Computed values

- hexagonal GaInS₃ [P6₁, hexagonal]: hybrid DFT (HSE06) unit cell dimension a 6.784 Å, cell length c 18.12 Å [experiment: a = 6.631, c = 17.929 Å (single crystal, 100 K, single-crystal X-ray diffraction)]
- CaPdNi3B [P6/mmm], C substituting for B, 1 in 6: hybrid DFT (HSE06) mean density of states in a window of roughly ±0.4 eV centred on EF 0.271 states/eV per atom
- cubic AlIrTcTa [F4̄3m, cubic], point defect Nb_Ta, with 25% niobium: MN15-L mean density of states in a window of roughly ±0.4 eV centred on EF 0.070 states/eV per atom
- (110) monoclinic Al₄Cu₂Ti₃ surface [C2/m, monoclinic], 11.2 Å thin film: HISS theoretical band gap 0.0 eV